DFT results

| Compound | Symmetry | Case | Functional | Remark | Result | experimental value |
|---|---|---|---|---|---|---|
| Fe1 S4 Ta1 | P-6m2 | (0001)-plane biaxial strain: +4.5% | rev-vdW-DF2 | - | strain normal to the (0001) plane -2.385 % | - |
| ordered Hf0.5Zr0.5N | P-6m2 | (0001)-plane biaxial strain: -3.6% | PBEsol | - | lattice constant a 3.029 Å; lattice constant c 5.526 Å; density 11.26 g/cm³; mean distance to the nearest neighbour 2.221 Å; shortest distance from Hf to its first shell of neighbours 2.213 Å; longest distance from Hf to its first shell of neighbours 2.213 Å | - |
| Ni2InBi | Immm | - | MACE-MPA-0 (machine-learned potential) | - | volume 18.0 Å³/atom | - |
| ordered In0.5Al0.5N | I-42d | (001)-plane biaxial strain: +2.4% | PBEsol | - | lowest optical phonon at the zone centre (negative if imaginary) 150.7 cm⁻¹ | - |
| ordered ZrS1.75Se0.25 | P3m1 | - | PBEsol | doubtful: the gap is so narrow that the bands may be inverted | hole mass (harmonic mean over directions) 0.291 m_e | - |
| Au4 Bi1 Pb1 | F-43m | (001)-plane biaxial strain: -1.6% | PBE | - | density 15.02 g/cm³; mean distance to the nearest neighbour 2.991 Å; shortest distance from Au to its first shell of neighbours 2.823 Å; longest distance from Au to its first shell of neighbours 2.888 Å; strain normal to the (001) plane 2.676 % | - |
| Ba1 O1 Se1 Sr1 | P4/mmm | at p = 6 GPa | HSE06 | - | computed band gap 2.74 eV | - |
| Nb2 O5 | Cmmm | - | PBE | - | computed band gap 1.46 eV | Nb2 O5 (phase not stated): band gap = 3.48 eV |
| H1 N1 Ni2 | P-4m2 | - | PBEsol | - | formation energy 0.10 eV/atom | - |
| Te2 V1 | - | ultrathin sheet | PBE | - | electron affinity 4.86 eV | - |
| 1T-PtTe2 | - | - | r2SCAN+rVV10 | - | volume 25.0 Å³/atom | volume = 24.43 Å³/atom (diffraction) |
| TiNbRu4Al2 | R-3m | +0.5% biaxial strain in the (0001) plane | r2SCAN | - | volume 14.3 Å³/atom | - |
| Cd1 Hg1 S4 Sn1 | I-4 | - | PBE | - | formation energy -0.36 eV/atom | - |
| Cu2ScGaO4 | P-3m1 | - | MACE-MPA-0 (machine-learned potential) | - | bulk modulus 131 GPa | - |
| Mg2 O4 Sn1 Zn1 | I4mm | at p = 2 GPa | PBEsol | - | change in volume -2.140 % | - |
| Hf1 N1 W1 | Cm | - | LDA | - | volume 13.0 Å³/atom | - |